First-principles data

Within r2SCAN+D3(BJ), tetragonal SrZn₂Ge₂ (strontium zinc germanide) in I4/mmm, tetragonal (0.5 GPa) is found to have a calculated band gap of 0.00 eV. As measured, SrZn2Ge2 (I4/mmm) at ambient pressure has a band gap of 0 eV (metallic, no gap).
monoclinic ordered In₀.₇₅Al₀.₂₅N in Pm, monoclinic (-0.75% uniaxial strain parallel to [010]) was studied in HSE06@PBE, where its calculated band gap equals 1.22 eV.
ReMoS4 in Pmma (at 2 GPa) was studied in HSE06 hybrid DFT, where its calculated band gap equals 0.00 eV.
Within HSE06 hybrid DFT, cubic PbHfO3 in Pm-3m is found to have a calculated band gap of 3.53 eV. When PbHfO3 (perovskite, Pbam) is measured, the band gap is 3.4 eV (optical measurement).
Within HSE06@PBE, orthorhombic Mg₂Cd₃ZnTe₆ (magnesium cadmium zinc telluride) in C222, orthorhombic is found to have a calculated band gap of 1.99 eV.
Within HSEsol, trigonal LaScO₃ (lanthanum scandium oxide) in P3m1, trigonal is found to have a calculated band gap of 5.03 eV. In the lab, LaScO3 (Pnma) shows a band gap of 6.0 eV (onset of optical conductivity).
trigonal ScGe₂SbTe₅ in P3m1, trigonal (-1.6% uniaxial strain parallel to [11̄00]) was studied in DFT-LDA, where its calculated band gap equals 0.34 eV.
Within r2SCAN meta-GGA, rhombohedral ordered HgSe₀.₅Te₀.₅ in R3m, rhombohedral (at the lattice parameters of Cd₂SeTe) is found to have a calculated band gap of 0.00 eV.